Computed values

ordered InGa$_{0.5}$Al$_{0.5}$O$_3$ in #146, +3% uniaxial strain along [11-20]
functional: MACE-MPA-0+D3(BJ) (machine-learned potential)
cell volume per atom: 10.9 A^3/atom

Pb2BiVO6 in P4/mmm
functional: PBE
remark: not the ground state
cell volume per atom: 15.0 A^3/atom
measured: Pb2BiVO6 (Pc): volume 16.36 Å³/atom (diffraction)

rutile WO$_2$, +3% biaxial strain in the (001) plane
functional: LDA
cell volume per atom: 11.3 A^3/atom
measured: unstrained WO2 (P21/c): volume 11.09 Å³/atom (diffraction)

ilmenite NaBiO$_3$
functional: PET-MAD-S 1.6 (machine-learned potential)
cell volume per atom: 14.3 A^3/atom
measured: volume 14.30 Å³/atom (diffraction)

Ga3AlN4 in Cm, -2% biaxial strain in the (010) plane
functional: PBE
cell volume per atom: 11.2 A^3/atom

Heusler FeCo2In in Fm-3m, at 6 GPa
functional: PBEsol
cell volume per atom: 12.3 A^3/atom
measured: FeCo2In (Fm-3m) at ambient pressure: volume 11.67 Å³/atom (diffraction)

LiCd5O3F5 in R3m, -0.5% biaxial strain in the (0001) plane
functional: SevenNet-l3i5+D3(BJ) (machine-learned potential)
cell volume per atom: 15.2 A^3/atom

CaLaSn2O6 in R32
functional: PBE
cell volume per atom: 14.3 A^3/atom